| Compound | Symmetry | Method | Formation energy per atom [eV atom⁻¹] | measured |
|---|---|---|---|---|
| IrICl2 | C2/m | r2SCAN+rVV10 | -0.57 | - |
| K<sub>2</sub>HfSe<sub>3</sub> | No. 148 | r2SCAN+rVV10 | -1.56 | - |
| Ti2ReB6 | P-6m2 | r2SCAN meta-GGA | -0.65 | - |
| Hg<sub>2</sub>Sb<sub>3</sub>Cl | No. 15 | r2SCAN+rVV10 | -0.23 | - |
| ZrAu<sub>2</sub>Zn | No. 225 | DFT (PBEsol) | -0.50 | - |
| Tl2ThCl6 | R-3 | r2SCAN+rVV10 | -1.96 | - |
| TiTeS | P3m1 | vdW-DF3-opt2 | -1.08 | - |
| BiSI | Pmmn | HSE06+D3 | -0.40 | BiSI (Pnma): formation enthalpy = -116.3 kJ/mol (powder, 298 K, decomposition pressure measurements) |
| Zn2OF2 | C2/c | rev-vdW-DF2 | -1.99 | - |
| V<sub>5</sub>Ni<sub>3</sub>P<sub>4</sub> | No. 6 | r2SCAN meta-GGA | -0.81 | - |
| CuZnScF<sub>6</sub> | No. 146 | r2SCAN meta-GGA | -2.94 | - |
| GeBr<sub>2</sub> | No. 60 | optB86b-vdW | -0.55 | - |
| Cs2I3Br | C2/m | r2SCAN+rVV10 | -1.27 | - |
| Ac<sub>2</sub>MgTiO<sub>6</sub> | No. 11 | r2SCAN meta-GGA | -3.54 | - |
| Li<sub>9</sub>Br<sub>7</sub>Cl<sub>2</sub> | No. 225 | r2SCAN+rVV10 | -1.81 | - |
| BaI<sub>4</sub> | No. 12 | r2SCAN+rVV10 | -1.21 | - |
| TiOF<sub>2</sub> | No. 99 | rev-vdW-DF2 | -3.32 | - |
| Ti<sub>3</sub>Tc<sub>2</sub>Si<sub>3</sub>C | No. 193 | r2SCAN meta-GGA | -0.78 | - |
| CaPtH3 | Pm-3m | DFT (PBE) | -0.54 | - |
| NaCaP | No. 62 | r2SCAN+rVV10 | -0.96 | - |
| Sb<sub>2</sub>O<sub>3</sub> | No. 150 | r2SCAN+rVV10 | -1.31 | Sb4O6 (phase not stated): formation enthalpy = -344 kcal/mol (298 K) |
| Nb2O5 | P2/m | HSE06 hybrid DFT | -2.71 | Nb2O5 (phase not stated): formation enthalpy = -462.96 kcal/mol, or -2.868 eV/atom (298 K) |
| ZrO2 | P-43m | r2SCAN meta-GGA | -3.70 | ZrO2 (P21/c): formation enthalpy = -1101 kJ/mol, or -3.802 eV per atom (at 298.15 K) |
| K<sub>3</sub>BN<sub>2</sub> | No. 58 | r2SCAN+rVV10 | -0.58 | - |